DFT results

CaLaPt in Cmcm by DFT (r2SCAN) -> cell volume per atom 31 Å³/atom
rock-salt PbTe in Fm-3m by N12 (remark: doubtful) -> average ε∞ 27.51, long-wavelength refractive index n∞ averaged over polarisation directions 5.245; vs experimental value: electronic permittivity = 32.8 (NaCl type, 300 K), refractive index = 5.48 (at 18520 nm)
CaMg2H6 in P4/mmm by PET-OMAD-S (machine-learned potential) -> cell volume per atom 12 Å³/atom
Yb4AgPt3Sb4 in P-43m by DFT-PBEsol (remark: doubtful) -> near-Fermi-level density of states (DOS, window half-width ≈ 0.4 eV) 5.427 states/eV per atom
K4ZnSb2 in R-3m, +1% biaxial strain in the (10-10) plane by DFT (r2SCAN) (remark: doubtful) -> average ε∞ 4.677, long-wavelength refractive index n∞ averaged over polarisation directions 2.163
HfTi2S6 in P-31m, biaxially strained by -0.5% in the (0001) plane by PET-MAD-S 1.6+D3(BJ) (machine-learned potential) (remark: without LO-TO splitting) -> highest-frequency Γ mode without LO–TO splitting 378 cm⁻¹
Mg3GeN3 in R-3 by PET-MAD-S 1.6 (machine-learned potential) -> minimum optical phonon frequency ω_min at the Γ point (imaginary modes negative) 107.7 cm⁻¹
InFeB2O6 in R-3, +1% strain applied along the [11-20] axis by DFT (r2SCAN) (remark: not the ground state) -> cell volume per atom 10 Å³/atom
WIrTiAl in F-43m by vdW-DF-C09 -> cell volume per atom 15 Å³/atom
ZrMnCo3Cu in R3m by DFT (r2SCAN) -> near-Fermi-level density of states (DOS, window half-width ≈ 0.4 eV) 0.640 states/eV per atom, electron spin polarization in an energy window around EF -43.64 %, maximum atom-resolved spin moment 3.276 μB
CBrN in Pmmn by HSE06+D3 -> computed band gap 6.5 eV
Li2ZrCl6 in R-3 by r2SCAN+D3(BJ) -> formation enthalpy -2.2 eV atom⁻¹
Rb3K3Hg3Te2Se in Imm2, at 4 GPa by DFT (r2SCAN) (remark: without LO-TO splitting) -> highest-frequency Γ mode without LO–TO splitting 148 cm⁻¹
MgScTiCSn in Pmmm, +1.5% strain applied along the [010] axis by HSE03 (remark: without LO-TO splitting) -> highest-frequency Γ mode without LO–TO splitting 587 cm⁻¹
Mg2Si2Bi3Sb in C2 by DFT (r2SCAN) -> harmonic average of the effective mass of holes over crystal directions 0.061 m₀, Hill shear modulus 18.70 GPa, polycrystalline Young's modulus (Hill) 48.78 GPa, νH 0.304, polycrystalline longitudinal sound velocity 3.485 km s⁻¹
half-Heusler TiIrSb by DFT (r2SCAN) (remark: without LO-TO splitting) -> highest-frequency Γ mode without LO–TO splitting 231 cm⁻¹
Hf4GaSi in I422 by LDA (VWN) -> near-Fermi-level density of states (DOS, window half-width ≈ 0.4 eV) 0.827 states/eV per atom
ordered Cs0.25Rb0.75O in C2 by DFT (LDA) -> electron band mass 0.84 m₀
LaRuNi in Imma by r2SCAN+SOC -> cell volume per atom 18 Å³/atom
Ti2N2O in I4/mmm, same cell size and shape as Zr2N2O by DFT-PBEsol -> computed band gap 0.7 eV
Hg7S3SeTe3 in R3m by Stillinger-Weber (force field) -> Hill shear modulus 16.23 GPa, polycrystalline Young's modulus (Hill) 43.99 GPa, c11 70.50 GPa, c12 39.08 GPa, c13 38.58 GPa, c33 82.47 GPa
KSi in P3m1 by r2SCAN+D4 -> cell volume per atom 34 Å³/atom; vs experimental value: KSi (P-43n): volume = 31.40 Å³/atom (293 K, diffraction)
Mg2SeBr2 in P-3m1 by PET-OMAD-S+D3(BJ) (machine-learned potential) -> c44 11.98 GPa, νH 0.257
ZnGa2SiN4 in I-42m, same cell size and shape as ZnIn2SiN4 by evGW0@PBEsol -> computed minimum vertical band gap 2.754 eV